## anatase TiO2 (I41/amd)
GLLB-SC results
computed energy gap at the GLLB-SC level: 4.27 eV
experiment: band gap 3.2 eV (anatase, bulk value)

## zinc aluminum sulfide (Zn5Al2S8) (I-4m2, no. 119)
GLLB-SC results
computed energy gap at the GLLB-SC level: 4.16 eV

## scheelite-type SrMoO4
GLLB-SC results
computed energy gap at the GLLB-SC level: 6.01 eV

## cubic double perovskite Sr2AlNbO6
GLLB-SC results
computed energy gap at the GLLB-SC level: 5.46 eV

## barium yttrium nickel oxide (BaY2NiO5) (Immm, no. 71)
GLLB-SC results
computed energy gap at the GLLB-SC level: 3.30 eV
experiment: band gap 2.3 eV (photoemission and inverse photoemission)

## As16S17 (P1, no. 1)
GLLB-SC results
computed energy gap at the GLLB-SC level: 2.82 eV